NaGaTe2 in #140
functional: PET-OMAD-S (machine-learned potential)
remark: without LO-TO splitting
highest Γ-point phonon frequency: 215 cm^-1

ordered ZnS0.6Se0.2Te0.2 in #160, (10-10) plane strained biaxially by +3%, remaining dimensions unchanged
functional: Stillinger-Weber (force field)
remark: without LO-TO splitting
highest Γ-point phonon frequency: 419 cm^-1

RhZn in Pm-3m
functional: PBEsol
remark: without LO-TO splitting
highest Γ-point phonon frequency: 234 cm^-1

BaAgSeF in P4/nmm, +3% uniaxial strain along [100], other dimensions held
functional: r2SCAN
remark: without LO-TO splitting
highest Γ-point phonon frequency: 257 cm^-1

AgCuZnTiSe4 in #82
functional: r2SCAN
remark: without LO-TO splitting
highest Γ-point phonon frequency: 314 cm^-1

HfSn2O6 in P-31m, +1.2% uniaxial strain along [0001]
functional: r2SCAN
remark: without LO-TO splitting
highest Γ-point phonon frequency: 721 cm^-1

ordered Mg0.25Cd0.5Hg0.25S in #6, ε_[001] = +1.2%, uniaxial
functional: PBEsol
remark: without LO-TO splitting
highest Γ-point phonon frequency: 331 cm^-1

ordered Mg0.4Zn0.6S0.2Te0.8 in #160
functional: PBEsol
remark: without LO-TO splitting
highest Γ-point phonon frequency: 313 cm^-1

BiAsTe3 in Cm
functional: r2SCAN+D3(BJ)
remark: without LO-TO splitting
highest Γ-point phonon frequency: 197 cm^-1

B2PAs in #122, ε_[110] = -4.5%, uniaxial
functional: r2SCAN
remark: without LO-TO splitting
highest Γ-point phonon frequency: 825 cm^-1

rhombohedral Al4C3, ε_[1-100] = -0.5%, uniaxial
functional: r2SCAN
remark: without LO-TO splitting
highest Γ-point phonon frequency: 886 cm^-1
lab value: Al4C3 (R-3m): highest zone-centre phonon = 864 cm⁻¹ (the highest of six Raman-active modes, at room temperature, by Raman spectroscopy, on a powder)

GeBi4STe6 in P-3m1
functional: rVV10
remark: without LO-TO splitting
highest Γ-point phonon frequency: 195 cm^-1